First-principles data

Within HISS, CaCuGe (space group P6₃/mmc) (remark: doubtful: it relaxed to a cell whose proportions differ from the given one's by over 8%) is found to have a density of states within about 0.2 eV of the Fermi level of 0.654 states/eV per atom.

Sc₂STeSe (space group P2/m) was studied in r²SCAN+rVV10 (remark: without LO-TO splitting), where its highest zone-center phonon equals 301 cm⁻¹.

Within r²SCAN, WC-type ruthenium monoboride is found to have a volume of 10.1 Å³ per atom.

Within r²SCAN+D4, RbCaH₂F (space group P4/mmm) is found to have a lowest optical phonon at the zone centre (negative if imaginary) of 74.91 cm⁻¹, a mean electronic relative permittivity of 2.650, a long-wavelength refractive index (mean over directions) of 1.628 and a birefringence (extraordinary less ordinary index) of -0.032.

BaPbF₆ (barium hexafluoroplumbate(IV)) (space group R3̄) was studied in r²SCAN (remark: without LO-TO splitting), where its highest zone-center phonon equals 513 cm⁻¹.

Rb₃LaBr₆ (space group R3̄) was studied in r²SCAN, where its formation energy equals -2.23 eV per atom.

Experiment gives Ga2AlN3 (alloy, P63mc) a band gap of 4.09 eV (film, photoluminescence peak). Ga₂AlN₃ (space group I4̄m2) (uniaxial strain ∥ [110]: -1.6%) was studied in HSE, where its computed band gap equals 3.73 eV.

Within BEEF-vdW, AgHg₂GaTe₄ (space group I4̄2m) (+1.2% (001) biaxial strain) is found to have an energy relative to the unstrained cell of 0.960 meV/atom and a mean in-plane stress, positive in tension of 0.374 GPa.

Within GGA-PBEsol, Sc₄ZrC₄ (space group I4/m) is found to have a bulk modulus of 134 GPa.

Within HSE, Cd6S2SeTe3 (space group P3m1) is found to have a computed smallest direct gap of 0.863 eV.

ordered SnPbS₁.₅Se₀.₅ (space group Cm) was studied in GGA-PBEsol, where its volume equals 25.3 Å³ per atom.

Ge₃O₄ (space group P2₁/c) (uniaxial strain ∥ [001]: +1.5%) was studied in optB88-vdW, where its lowest optical phonon at the zone centre (negative if imaginary) equals 99.06 cm⁻¹.

Within r²SCAN, CaNiF₆ (space group R3̄) (uniaxial strain ∥ [11̄00]: +3%) is found to have an energy relative to the unstrained cell of 0.804 meV/atom and a uniaxial stress, positive in tension of 0.658 GPa.

Experimentally, CdF2 (Fm-3m) has a volume of 13.03 Å³/atom (diffraction). cubic cadmium(II) fluoride was studied in r²SCAN+D3(BJ), where its volume equals 13.0 Å³ per atom.

LuAlSi (space group Cmcm) was studied in revTPSS, where its computed band gap equals 0.00 eV.

Within GGA-PBEsol, Ti2InAl (space group I-4m2) is found to have a resistivity times mean free path, ρλ (mean over directions) of 30.70 10⁻¹⁶ Ω m², a resistivity times mean free path, ρλ (in the basal plane) of 40.74 10⁻¹⁶ Ω m², a resistivity times mean free path, ρλ (along c) of 20.57 10⁻¹⁶ Ω m² and a Poisson's ratio (Hill average) of 0.298.